First-principles data

Cd$_2$MgSe$_6$Zn$_3$ in Pmm2 by r2SCAN meta-GGA → calculated lowest direct bandgap 1.612 eV
Ce2N2Se in P-3m1, -3% biaxial strain in the (0001) plane by r²SCAN+rVV10+SOC → calculated lowest direct bandgap 1.183 eV
BiBr$_6$KNa$_2$ in R3 by r²SCAN+D3(BJ)-ATM → calculated lowest direct bandgap 4.102 eV
Y3Sc2InN6 in C2/m, +1.2% uniaxial strain along [010] by TPSSh → calculated lowest direct bandgap 1.359 eV
beta-cristobalite silica in I$\bar{4}$2d, (001) plane strained biaxially by +1.6%, remaining dimensions unchanged by HSE06 hybrid DFT → calculated lowest direct bandgap 7.453 eV, E(ε) − E(0) 0.733 meV per atom, mean in-plane stress σ$_∥$ (positive = tensile) 0.986 GPa; vs measured: unstrained SiO2 (P42/mnm): optical gap 8.75 eV (single crystal, 290 K, optical absorption threshold)
ordered Mg$_{0.75}$Zn$_{0.25}$O in P3m1, (0001) biaxial strain, ε = +0.75% by PBE0 → calculated lowest direct bandgap 4.537 eV
AuRbS in Cmcm by r²SCAN0 → calculated lowest direct bandgap 4.087 eV
AuBaLaTe$_3$ in P2$_1$/m by B1WC → calculated lowest direct bandgap 1.223 eV
zinc-blende SiGe in F-43m, +4.5% shear strain between [001] and [110] by GFN1-xTB (tight binding) → calculated lowest direct bandgap 1.636 eV
Rb2HgZnF6 in Fm-3m by DD-RSH-CAM → calculated lowest direct bandgap 6.870 eV
Al$_2$As$_5$In$_5$P$_2$ in R3m by PBEsol0 → calculated lowest direct bandgap 1.598 eV
BaCa$_3$CdTe$_5$ in Cm by HSE06 hybrid DFT → calculated lowest direct bandgap 2.347 eV, directional harmonic mean hole mass ⟨1/m$_h$*⟩⁻¹ 0.395 m₀
ZnAl2Se4 in P-42m, -0.75% uniaxial strain along [110] by r2SCAN meta-GGA → calculated lowest direct bandgap 2.660 eV; vs measured: unstrained ZnAl2Se4 (I-4): band gap 3.52 eV (13 K, optical energy gap)
ZnInGaSe3Te in P1 by DFT-LDA → calculated lowest direct bandgap 0.900 eV
InKO$_2$ in R$\bar{3}$m by HSE06 hybrid DFT → calculated lowest direct bandgap 3.881 eV
F$_6$InNaSr in P312, at 2.5 gigapascals by rMS-RPBEl → calculated lowest direct bandgap 6.164 eV